DFT-r2SCAN predicts that CuGaMg$_{2}$Se$_{4}$ (I$\bar{4}$2m, tetragonal) (remark: without LO-TO splitting) has a highest-frequency Γ mode without LO–TO splitting of 304 cm-1.
SevenNet-0 (machine-learned potential) gives BaSnZn$_{2}$ (R$\bar{3}$m, rhombohedral) (remark: without LO-TO splitting) a highest-frequency Γ mode without LO–TO splitting of 113 cm-1.
DFT-r2SCAN predicts that RbSbZn (P$\bar{6}$m2, hexagonal) has a calculated lowest direct band-gap energy E$_{dir}$ of 0.884 eV.
mBEEF gives AlW$_{4}$ (I4/m, tetragonal) a volume per atom of 15.2 Å^3/atom.
rev-vdW-DF2 gives HfN$_{3}$Sc$_{2}$ (Immm, orthorhombic) a volume per atom of 11.4 Å^3/atom.
DFT-r2SCAN gives CuF$_{4}$Mg (P2$_{1}$/c, monoclinic) (remark: doubtful: two programs disagree under PBEsol) a calculated band-gap energy of 1.34 eV.
DFT-r2SCAN gives Sn5S2Te3 (Cm) (remark: doubtful) an average electron effective mass of 0.15 mₑ.
DFT-HSE06 gives aluminum arsenate (P2$_{1}$, monoclinic) (remark: without LO-TO splitting) a highest-frequency Γ mode without LO–TO splitting of 1119 cm-1.
DFT-r2SCAN gives Ba$_{2}$BiIn$_{6}$Sb (Amm2, orthorhombic) an a-axis length of 6.894 angstrom, a unit-cell edge length b of 6.918 angstrom, a unit-cell parameter c of 13.70 angstrom, a calculated density of 6.582 g/cm^3 and a nearest-neighbor distance averaged over all atoms of 3.100 angstrom.
rev-vdW-DF2 predicts that Co2Ni2Ga3Hg (Fmmm) has a magnetic moment of 0.19 Bohr magnetons per atom.
DFT-r2SCAN predicts that Ca2Pt5AuAl4 (Cmmm) (remark: without LO-TO splitting) has a highest-frequency Γ mode without LO–TO splitting of 424 cm-1.
SG4 predicts that baddeleyite-type NOTa (under biaxial strain of +1.6% in the (010) plane, other dimensions fixed) has a calculated lowest direct band-gap energy E$_{dir}$ of 2.209 eV. Experimentally, unstrained NOTa (P21/c) has a smallest direct gap of 2.67 eV (powder, optical).